DFT results

At the SevenNet-l3i5 (machine-learned potential) level, Br6Rb2Ru in Fm-3m shows a volume per atom of 34.2 A^3/atom.

According to DFT-PBEsol, MAX-phase InNZr2 ((0001) in-plane biaxial strain of -1.5%) has a volume per atom of 16.7 A^3/atom.

According to SOGGA, Hf2Zr8CuAu in I4/mmm has an E_f of -0.11 eV per atom.

According to DFT (r2SCAN), ordered CuIn0.5Ga0.5TeSe in P1 (remark: without LO-TO splitting) has a highest-frequency Γ mode without LO–TO splitting of 223 cm-1.

At the hybrid DFT (HSE06) level, C2CrN4Nb4V in Cm shows a volume per atom of 10.0 A^3/atom.

According to DFT-PBEsol, CoFe2Ga2Rh3 in Fmmm has an energy of mixing ΔE_mix (reference states: Co2FeGa and Rh2FeGa, both in space group P4/mmm) of 22.35 meV per atom, a ν (Hill average) of 0.325, a polycrystalline longitudinal elastic wave velocity v_l of 5.703 km/s, a polycrystalline shear wave velocity of 2.904 km/s and a Debye temperature from elastic constants of 414.6 K.

As measured, unstrained Sb2V (I4/mcm) has a volume of 20.18 Å³/atom (293 K, diffraction). According to DFT (r2SCAN), Sb2V in I4/mcm ((110) in-plane biaxial strain of -1%) has a volume per atom of 19.8 A^3/atom.

According to DFT-PBEsol, AgAuO4Sr2 in C2/m has a Debye temperature from elastic constants of 286.8 K.